* CsAgCl2 (space group R-3m): PBEsol theoretical smallest direct gap 4.117 eV
* h-BN, -0.5% uniaxial strain along [11-20]: r2SCAN+rVV10 theoretical smallest direct gap 5.188 eV [experiment: BN (hexagonal layered, P63/mmc): smallest direct gap = 6.36 eV (film, 300 K, photocurrent excitation spectroscopy)]
* Fr4AuBr3 (space group Cmmm): optB88-vdW theoretical smallest direct gap 3.236 eV
* ZnS (space group P63mc), +3% biaxial strain in the (0001) plane: LDA theoretical smallest direct gap 1.534 eV [experiment: unstrained ZnS (sphalerite, F-43m): band gap = 3.6 eV]
* cubic perovskite SrSiO3: GAM theoretical smallest direct gap 3.034 eV
* In5P4Sb (space group I-4m2), -1% biaxial strain in the (001) plane: HSE06 theoretical smallest direct gap 0.724 eV
* CuGaSeTe (space group I212121): PBEsol0 theoretical smallest direct gap 1.704 eV [experiment: CuGaSeTe (I-42d): band gap = 1.5 eV (film, optical transmittance and reflectance)]
* Cs2AgCl7 (space group I4/mmm): BEEF-vdW theoretical smallest direct gap 0.830 eV
* GeSi6C7 (space group R3m), on the lattice of SnSi6C7: HSE06 theoretical smallest direct gap 4.073 eV
* MgCd5Se6 (space group P3m1): HSE06 theoretical smallest direct gap 1.746 eV
* Mg2STe (space group I-42d), at 1 GPa: r2SCAN0 theoretical smallest direct gap 4.499 eV
* Zn3In2O6 (space group R3m): RS-DDH theoretical smallest direct gap 2.697 eV [experiment: Zn3In2O6 (lamellar, wurtzite-type ZnO slabs interspersed with InO3 lamella, R-3m): band gap = 2.6 eV]
* zircon-type LuPO4 (space group I41/amd): MVS theoretical smallest direct gap 7.305 eV [experiment: optical gap = 8.6 eV (host exciton creation energy)]
* Na4Au2PBi (space group Amm2): HISS theoretical smallest direct gap 0.866 eV, hole mass (harmonic mean over directions) 0.418 m_e, shear modulus (Hill average) 14.34 GPa, Young's modulus (Hill average) 36.94 GPa, Poisson's ratio (Hill average) 0.288, longitudinal speed of sound in a polycrystal 2.803 km/s
* Zr3S2Se4 (space group R3), +2% uniaxial strain along [0001]: DD-RSH-CAM theoretical smallest direct gap 1.928 eV
* SrCuP (space group F-43m): PBEsol+D3(BJ) theoretical smallest direct gap 0.503 eV
* Cd3HgTe4 (space group R3m), +2.25% uniaxial strain along [1-100], other dimensions held: GW (G₀W₀@HSE06) theoretical smallest direct gap 0.929 eV [experiment: Cd0.75Hg0.25Te (alloy, F-43m): optical gap = 1.03 eV (film, electrodeposited, annealed at 300 C, optical absorption)]
* Ba2LaBiO6 (space group C2/m), -4.5% uniaxial strain along [010]: HSE12 theoretical smallest direct gap 4.518 eV, energy relative to the unstrained cell 15.62 meV/atom, uniaxial stress, positive in tension -6.668 GPa [experiment: unstrained Ba2LaBiO6 (monoclinic double perovskite, C2/m): optical gap = 1.77 eV (powder, diffuse reflectance)]
* MgCuP (space group P4/nmm): PBE0 theoretical smallest direct gap 1.952 eV
* PdSiS3 (space group C2/m): EV93 theoretical smallest direct gap 1.507 eV
* Hf3N2O3 (space group Cmcm), on the lattice of Ti3N2O3: RS-DDH+SOC theoretical smallest direct gap 4.928 eV
* MoN2 (space group P63/mmc), at 20 GPa: B3LYP theoretical smallest direct gap 2.258 eV
* InGaAl4P6 (space group P3m1), -3% biaxial strain in the (0001) plane: HSE06 theoretical smallest direct gap 2.533 eV
* MgPb2ZnSe4 (space group P-42m): HSEsol theoretical smallest direct gap 1.692 eV, hole mass (harmonic mean over directions) 0.442 m_e
* RbPtO6Cl (space group P312), +0.5% uniaxial strain along [0001]: HSE06 theoretical smallest direct gap 3.425 eV
* SrCa5O6 (space group C2/m), -0.5% biaxial strain in the (001) plane: N12 theoretical smallest direct gap 3.826 eV
* SrZn2F6 (space group P-31m), +2% uniaxial strain along [1-100]: HSE06 theoretical smallest direct gap 7.312 eV
* orthorhombic LaInO3 (space group Pnma), -2.25% uniaxial strain along [100], other dimensions held: r2SCAN0 theoretical smallest direct gap 5.806 eV, energy relative to the unstrained cell 5.896 meV/atom, uniaxial stress, positive in tension -6.161 GPa
* SrCaYAgSe4 (space group P2/m), -1.6% biaxial strain in the (001) plane: HSE06 theoretical smallest direct gap 2.156 eV
* Al3InAs4 (space group P-43m), at 3 GPa: mTASK theoretical smallest direct gap 2.519 eV
* K2MgCdSb2 (space group P-4m2): HSE06 theoretical smallest direct gap 1.066 eV
* N2SeS2O2 (space group C2/c): DD-RSH-CAM theoretical smallest direct gap 3.477 eV